First-principles data

| Formula | Space group | Case | Functional | Result | observed |
|---|---|---|---|---|---|
| AlK2NaP2 | Ibam, orthorhombic | - | r2SCAN meta-GGA | enthalpy of formation -0.7 eV/atom | - |
| molybdenum(VI) oxide | P6_3/m, hexagonal | - | r²SCAN+rVV10 | cell volume per atom 15 Å3/atom | MoO3 (Pnma): volume 12.68 Å³/atom (diffraction) |
| Al5Cu3Y4 | P2/m, monoclinic | - | r2SCAN meta-GGA | cell volume per atom 19 Å3/atom | - |
| CCl3N | Cmc2_1, orthorhombic | - | r²SCAN+D4 | enthalpy of formation 0.0 eV/atom | - |
| Cr2AsO6 | P42/mnm | - | r2SCAN meta-GGA | maximum local magnetic moment 2.10 μ_B; μ_0M_s 0.69 T; unsigned degree of spin polarisation at E_F 100 %; min(E_non-FM) − E_FM 17 meV per magnetic atom | - |
| Cs2I4Mn | P2_1/m, monoclinic | - | r²SCAN+rVV10 | cell volume per atom 46 Å3/atom | - |
| beta-titanium(III) chloride | - | - | a study of an altermagnet's splitting in HSE06 (with r²SCAN+U+rVV10's k-mesh correction) | HSE06 mean altermagnetic band splitting 0.006 eV | - |
| half-Heusler PdSbY | - | - | r²SCAN+rVV10 | mass per unit volume 7.50 g/cm3; energy above the convex hull of competing phases -107 meV atom⁻¹; cohesive energy E_c 5.10 eV/atom | - |
| Ge2O6Si | P2/m, monoclinic | - | r²SCAN+rVV10 | enthalpy of formation -2.2 eV/atom | - |
| F6Hg4Pb | P4/nmm, tetragonal | - | r2SCAN meta-GGA | enthalpy of formation -1.7 eV/atom | - |
| RbZnIn2P3 | Ama2 | - | r2SCAN meta-GGA | enthalpy of formation -0.4 eV/atom | - |
| sodium fluoroborate | P2_1/m, monoclinic | - | r2SCAN meta-GGA | net spin moment 0.0 μ_B/atom | - |
| FeN2Re | P6_3/mmc, hexagonal | - | r2SCAN meta-GGA | net spin moment 0.8 μ_B/atom | - |
| Br2Pt2Se | C2/c, monoclinic | - | HSE06 hybrid DFT | theoretical energy gap 1.8 eV | - |
| InPd2Th | P6_3/mmc, hexagonal | - | r2SCAN meta-GGA | enthalpy of formation -0.8 eV/atom | - |
| NaTl3 | Pm-3m, cubic | - | GGA-PBEsol | logarithmic average phonon frequency ω_log 4.5 meV; λ_L (clean limit) 38 nm; ξ_0 (clean limit) 117 nm; Fermi-surface variation of the superconducting energy gap Δ 18 %; λ_ep⟨(ħω)²⟩ 41 meV² | - |
| Cu4RuZn2 | R-3m, rhombohedral | - | r2SCAN meta-GGA | mass per unit volume 9.35 g/cm3; energy above the convex hull of competing phases 94 meV atom⁻¹; cohesive energy E_c 3.53 eV/atom; DOS(E_F) 0.39 per eV per atom | - |
| CsAgUS3 | Cmcm | - | r²SCAN+rVV10 | mass per unit volume 5.84 g/cm3; energy above the convex hull of competing phases -70 meV atom⁻¹; cohesive energy E_c 4.62 eV/atom | - |
| Rb2PdS3 | C2/c | - | optB86b-vdW | mass per unit volume 3.74 g/cm3 | - |
| Cs2PdPt2Se4 | Fmmm, orthorhombic | - | r²SCAN+rVV10 | net spin moment 0.0 μ_B/atom | - |
| Cs2O | Pnma | - | HSE06 hybrid DFT | theoretical min. direct gap 2.06 eV | Cs2O (R-3m): smallest direct gap 2.2 eV (powder, 4.2 K, optical absorption) |
| Ac2O2Te | I4/mmm, tetragonal | - | r2SCAN meta-GGA | mass per unit volume 8.24 g/cm3; energy above the convex hull of competing phases -241 meV atom⁻¹; cohesive energy E_c 6.28 eV/atom | - |
| Cl2MgTe2W | P3m1, trigonal | - | HSE06 hybrid DFT | theoretical min. direct gap 1.38 eV | - |
| InTh | P4/mmm, tetragonal | - | r2SCAN meta-GGA | mass per unit volume 9.91 g/cm3; energy above the convex hull of competing phases 79 meV atom⁻¹; cohesive energy E_c 4.51 eV/atom; DOS(E_F) 1.00 per eV per atom | - |
| 2H-tungsten telluride | P6_3/mmc, hexagonal | - | GGA-PBE | cell volume per atom 28 Å3/atom | - |
| Cl8K3Pb2 | P-1, triclinic | - | r²SCAN+rVV10 | cell volume per atom 36 Å3/atom | - |
| F39K35 | P2/m, monoclinic | treated as non-magnetic | r²SCAN+rVV10 | mass per unit volume 2.43 g/cm3; cohesive energy E_c 3.70 eV/atom | - |
| CaLi2Ni6Rh3 | R-3m, rhombohedral | - | GGA-PBE | mass per unit volume 6.94 g/cm3; energy above the convex hull of competing phases 114 meV atom⁻¹; cohesive energy E_c 4.27 eV/atom; DOS(E_F) 1.25 per eV per atom | - |
| Cl3O2P | P2_1, monoclinic | - | r²SCAN+D4 | mass per unit volume 2.21 g/cm3; energy above the convex hull of competing phases 177 meV atom⁻¹ | - |
| Li2LuO4Sc | P2/c, monoclinic | - | DD-r²SCANH with spin-orbit coupling | theoretical energy gap 7.1 eV | - |
| tetragonal Br5CsPb2 | I4/mcm, tetragonal | - | r²SCANh | cell volume per atom 35 Å3/atom | - |
| NdCr2B6 | Immm | - | GGA-PBE | mass per unit volume 6.11 g/cm3; energy above the convex hull of competing phases 16 meV atom⁻¹; DOS(E_F) 0.48 per eV per atom | - |